First-principles data

Calculations on Ca7LaPt2 (space group C2/m) with r²SCAN yield a net magnetic moment of 0.00 μB/atom.
With r2SCAN with independent particles and HSE06's gap, where absorption reaches 1 per μm, we obtain for LiMg3HgAuAl2O8 (space group P2/m) a photon energy at which absorption reaches 1 per μm of 1.77 eV.
Calculations on ordered In0.5Al0.5S (space group R3m) with r2SCAN with independent particles and HSE06's gap, at 589 nm yield a birefringence at 589 nm, if that lies below the direct gap of 0.027 and a refractive index at 589 nm, if that lies below the direct gap of 2.67.
With HSE06, we obtain for HgGa2SiP4 (space group Pmn21) a volume of 20.8 Å³/atom.
With HSE06, we obtain for YTaRu4Sn2 (space group I41/amd) a calculated least direct gap of 0.52 eV.
Calculations on Zr7N (space group R-3) with r²SCAN yield a bulk modulus of 103 GPa.
With r²SCAN, we obtain for a (112)-oriented ordered Mg0.5Zn0.5Br2 surface (space group I41cd) (remark: may be polar) a surface energy of 0.30 J/m2.
Calculations on Gd2O3 (space group R-3c) (temperature: 300) with Boltzmann equation in r2SCAN yield a mean width of the phonons, as a share of their frequency, at 300 K by the Boltzmann equation in r2SCAN of 2.03 % and a share of the lattice thermal conductivity that is tunnelling between modes at 300 K by the Boltzmann equation in r2SCAN of 2.81 %.
With r²SCAN, we obtain for wurtzite MgO (space group P63mc) a volume of 11.8 Å³/atom. Experimentally, MgO (Fm-3m) has a volume of 9.34 Å³/atom (300 K, diffraction).
With r²SCAN, we obtain for MgBeSi2N4 (space group Pmn21) a net magnetic moment of 0.00 μB/atom.
Calculations on LuPtSn (space group P-62m) with r²SCAN yield a shear modulus of 62 GPa and a Young's modulus of 159 GPa.
With r²SCAN, we obtain for a (041)-oriented NbZn2Ga surface (space group Cmcm) a work function of 4.42 eV.